formula & symmetry & system & theory & remark & result & experimental value \\
\hline
cubic Mn$_{2}$CoAl & F$\bar{4}$3m & - & HSE06 hybrid DFT & - & atomic volume 13.2 Å³ per atom & - \\
tetragonal BiAlO$_{3}$ & P4mm & at 5 GPa & HSE06 hybrid DFT & - & atomic volume 10.7 Å³ per atom & - \\
monoclinic scandium orthoniobate (ScNbO$_{4}$) & P2$_{1}$/c & - & LAK & doubtful & electron band mass 0.74 m_e & - \\
monoclinic TiRh & P2/m & - & PET-OMat-S (machine-learned potential) & - & atomic volume 15.0 Å³ per atom & TiRh (P4/mmm): volume = 14.60 Å³/atom (diffraction) \\
hexagonal ScCuSi & P$\bar{6}$2m & - & DFT (PBEsol) & - & average DOS within approximately ±0.2 eV of the Fermi level 0.193 states/eV per atom & - \\
SrZrAg2 & P4/mmm & - & vdW-DF2 & - & ΔH$_{f}$ -0.13 eV/atom & - \\
zinc blende cadmium monosulfide & - & - & r2SCAN meta-GGA & - & compression modulus 61 GPa & CdS (greenockite, P63mc): bulk modulus = 62.7 GPa (single crystal, 298 K, adiabatic) \\
Zn2SnO4 & Cmmm & - & PBE0 & - & atomic volume 11.7 Å³ per atom & - \\
monoclinic Ba$_{4}$NaCuO$_{6}$ & C2/m & - & DFT (PBEsol) & - & compression modulus 77 GPa & - \\
monoclinic Cu$_{2}$CrInO$_{4}$ & C2/m & - & TM & not the ground state; doubtful: it includes the strain energy of another functional's geometry & ΔH$_{f}$ -1.28 eV/atom & - \\
ilmenite-type ZnMnO$_{3}$ & - & - & DFT (PBEsol) & without LO-TO splitting & maximum zone-center phonon frequency (no LO-TO splitting) 669 cm^-1 & - \\
VTe2 & P-3m1 & - & HSE06+D3(BJ) & - & average DOS within approximately ±0.2 eV of the Fermi level 0.385 states/eV per atom; spin polarisation near the Fermi level 44.26 %; largest atomic spin magnetic moment 1.832 Bohr magnetons & - \\
tetragonal Li$_{2}$CuSbS$_{4}$ & I$\bar{4}$ & - & SevenNet-l3i5 (machine-learned potential) & - & compression modulus 33 GPa & - \\
orthorhombic InAlPSb & P222$_{1}$ & using the InAlAsSb cell parameters & DFT (PBEsol) & without LO-TO splitting & maximum zone-center phonon frequency (no LO-TO splitting) 341 cm^-1 & - \\
rhombohedral CdZn$_{3}$S$_{2}$Se$_{2}$ & R3m & using the MgZn$_{3}$S$_{2}$Se$_{2}$ cell parameters & DFT (PBEsol) & without LO-TO splitting & maximum zone-center phonon frequency (no LO-TO splitting) 329 cm^-1 & - \\
w-boron nitride & - & -4.5% uniaxial deformation along [11$\bar{2}$0] & HSE06 hybrid DFT & - & theoretical band gap 6.22 eV & unstrained BN (hexagonal, P63/mmc): band gap = 6.0 eV (direct) \\